Calculated properties

According to MACE-MPA-0 (machine-learned potential), CuAl3 (space group Pm-3m) has a volume of 15.0 Å³/atom.
According to PBE, orthorhombic Fe11MoY (space group Imm2) has a net magnetic moment of 1.60 μB/atom. Experimentally, Fe11MoY (alloy, I4/mmm) has a saturation moment per atom of 1.508 μB (5 K, high-field magnetization extrapolated to zero field).
According to PET-OMat-S (machine-learned potential), trigonal Pd2Ir2GeSi (space group P3m1) has a bulk modulus of 152 GPa.
According to PET-OMat-S (machine-learned potential), SnGe3 (space group P-3m1) (-1.6% biaxial strain in the (0001) plane) has a volume of 26.3 Å³/atom.
According to PBEsol, trigonal PbC2SiO8 (space group P3m1) has a density of 3.164 g/cm³, a mean distance to the nearest neighbour of 1.497 Å, a lattice constant a of 4.715 Å, a lattice constant c of 10.56 Å and a mean distance from the C site to its 4 nearest neighbours of 1.428 Å.
At the r2SCAN level, pyrochlore AgSbO3 shows a shear modulus (Hill average) of 74.49 GPa, a Young's modulus (Hill average) of 191.5 GPa, an elastic constant C11 of 233.2 GPa, an elastic constant C12 of 106.7 GPa and an elastic constant C44 of 83.10 GPa.
According to LDA, FeSi-type RuSi has a volume of 12.7 Å³/atom.
According to PBEsol, tetragonal Ti2CaSrO6 (space group P4/mmm) (at 7.5 GPa) has a calculated smallest direct gap of 2.158 eV.